First-principles data

At the r²SCAN level, Ba3AlSnF5 [R-3m] shows a V/N of 22.6 Å³/atom.

According to r²SCAN, Co5Ir3P4 [P-42m] has a V/N of 12.4 Å³/atom.

According to r²SCAN+rVV10, Rh(HF2)3 [R-3] has a V/N of 10.6 Å³/atom.

According to r²SCAN, LaMgAlS4 [Ama2] has a V/N of 22.9 Å³/atom.

At the r²SCAN level, TlCu5Se3 [P2_1/m] shows a V/N of 19.1 Å³/atom.

At the r²SCAN level, ScRu2 [P6_3/mmc] shows a V/N of 16.1 Å³/atom.

At the r²SCAN level, Ti2WAl2C4 [P-6m2] shows a V/N of 11.0 Å³/atom.

According to r²SCAN, TmNi4In [F-43m] has a V/N of 13.9 Å³/atom. Experiment gives it a volume of 14.25 Å³/atom (diffraction).

According to r²SCAN+rVV10, Au2ZrCl6 [I4/m] has a V/N of 27.7 Å³/atom.

At the GGA-PBE level, γ-VH2 shows a V/N of 6.2 Å³/atom. In the lab, VH2 (Fm-3m) shows a volume of 6.49 Å³/atom (diffraction).

According to GGA-PBE, BaSrIrAg [Pmmn] has a V/N of 31.1 Å³/atom.

At the r²SCAN+rVV10 level, FeSi-type RuGe shows a V/N of 14.2 Å³/atom.

According to r²SCAN+rVV10, Ba2InN [Cmcm] has a V/N of 29.5 Å³/atom.

According to r²SCAN, Hf2TiSi5As [Pmmn] has a V/N of 16.1 Å³/atom.

At the r²SCAN level, AcRhSi [P213] shows a V/N of 23.1 Å³/atom.

According to r²SCAN, βII-Li3VO4 has a V/N of 10.5 Å³/atom. As measured, Li3VO4 (Pmn21) has a volume of 10.65 Å³/atom (diffraction).

According to r²SCAN+rVV10, Ba2RuH6 [Fm-3m] has a V/N of 14.1 Å³/atom.

According to r²SCAN+rVV10, Si(NH2)N [Pca2_1] has a V/N of 8.8 Å³/atom.

At the r²SCAN+rVV10 level, Nd2Te5 [Cmcm] shows a V/N of 31.1 Å³/atom. In the lab, Nd2Te5 (Cmcm) shows a volume of 30.62 Å³/atom (diffraction).

At the r²SCAN level, OsRh2Ir2 [C2/m] shows a V/N of 13.9 Å³/atom.

At the r²SCAN level, BaIn2O4 [P2/c] shows a V/N of 16.6 Å³/atom. Measurements on BaIn2O4 (P21/c) find a volume of 14.68 Å³/atom (diffraction).

According to r²SCAN+rVV10, TlCoS2 [R-3m] has a V/N of 18.4 Å³/atom.

According to r²SCAN, ScGa2AlO6 [R3] has a V/N of 9.8 Å³/atom.

According to r²SCAN, LuRuSi [P4/nmm] has a V/N of 18.3 Å³/atom.

At the GGA-PBE level, TiNb3WSb4 [Cm] shows a V/N of 21.1 Å³/atom.

According to r²SCAN, BaHo3Ir3 [P4/nmm] has a V/N of 23.9 Å³/atom.

According to r²SCAN, Fe2TlAs2 [Cmcm] has a V/N of 21.4 Å³/atom.

According to r²SCAN, ScNbO4 [I-4] has a V/N of 11.9 Å³/atom.

At the r²SCAN level, In3BrCl2 [Cm] shows a V/N of 32.8 Å³/atom.

According to r²SCAN+D4, molybdenite (MoS2) [P6_3/mmc] has a V/N of 18.2 Å³/atom. Measurements on it find a volume of 17.86 Å³/atom (diffraction).

At the r²SCAN level, ZrIr4AuAl2 [P4/mmm] shows a V/N of 14.9 Å³/atom.

According to r²SCAN, LaThGeAs [P4/mmm] has a V/N of 28.9 Å³/atom.